Computed values

Q: What does HSE06 give for rhombohedral Li2TaNbO6 (R3, rhombohedral) (remark: doubtful: it includes the strain energy of another functional's geometry)?
A: The enthalpy of mixing ΔH_mix from the R3c end members LiNbO3 and LiTaO3 is 2.455 meV/atom.

Q: What does PET-OMat-S (machine-learned potential) give for the (100) orthorhombic CoFe surface (Cmmm, orthorhombic) (film 9.7 angstroms in thickness)?
A: The E_surf is 2.67 J/m².

Task: estimate the r2SCAN result for Li_Fe in a sheet of FeS (25% Li-doped) (remark: doubtful).
Answer: near-Fermi-level density of states (DOS, window half-width ≈ 0.4 eV) 0.292 states/eV per atom, spin polarisation near the Fermi level -68.39 %, total magnetic moment per cell 2.883 μ_B and max. atomic spin moment m_s 2.352 μ_B

Q: What does Stillinger-Weber (force field) give for the (010) monoclinic Zn3S2Se surface (Cc, monoclinic) (film 5.7 angstroms in thickness)?
A: The E_surf is 1.07 J/m².

Q: What does vdW-DF-C09 give for the (100) monoclinic Pt3Pd2 surface (C2/m, monoclinic) (film 12.0 angstroms in thickness)?
A: The near-Fermi-level density of states (DOS, window half-width ≈ 0.2 eV) is 1.770 states/eV per atom.

Task: estimate the PBE+D3(BJ) result for trigonal NbSnS3Se (P3m1, trigonal).
Answer: bulk modulus 42 GPa

Task: estimate the PBE result for the (10-10) WZ AlAs surface (film 7.0 angstroms in thickness).
Answer: electron affinity χ 3.77 eV
Measurements on AlAs (F-43m) find an electron affinity of 3.5 eV (approximate value).

Task: estimate the PBEsol result for monoclinic Mg3STe2 (C2/m, monoclinic).
Answer: formation energy per atom -0.98 eV/atom

Task: estimate the r2SCAN result for the (100) tetragonal GaNO4 surface (I-4, tetragonal) (film 9.1 angstroms in thickness).
Answer: calculated bandgap energy 3.52 eV

Q: What does PBE give for tetragonal Co2Cu2Al (I4/mmm, tetragonal)?
A: The unit-cell parameter a is 2.831 Å, the c-axis lattice parameter is 14.54 Å, the calculated density is 7.753 g/cm^3, the mean nearest-neighbour distance is 2.464 Å and the shortest interatomic distance d_min is 2.455 Å.

Task: estimate the PBEsol result for a (11-20) film of AgCd (about 8 Å thick).
Answer: vacuum work function 4.19 eV

Task: estimate the PBE result for the (001) surface of Ta6Mo (C2/m) (14.5 Å film) (remark: doubtful: it includes the strain energy of another functional's geometry).
Answer: E_surf 2.84 J/m²

Q: What does PBEsol give for the (001) surface of TiO2-II (Pbcn) (4.9 Å film)?
A: The IP is 7.01 eV.
Experiment gives TiO2 (P42/mnm) an ionisation energy of 7.57 eV (single crystal, (001) face, UPS work function plus XPS valence-band edge).

Q: What does AM05 give for the (100) orthorhombic HfO2 surface (Pca2_1, orthorhombic) (film 10.4 angstroms in thickness)?
A: The electron affinity χ is 2.85 eV.
Measurements on HfO2 (phase not stated) find an electron affinity of 2.5 eV.

Q: What does PBEsol give for cubic ordered AlAs0.25Sb0.75 (P-43m, cubic)?
A: The atomic volume is 27.5 Å^3/atom.

Q: What does r²SCAN+D3(BJ)-ATM give for N_O in tetragonal IrO2 (P4_2/mnm, tetragonal) (1 of 16 replaced)?
A: The near-Fermi-level density of states (DOS, window half-width ≈ 0.4 eV) is 0.435 states/eV per atom.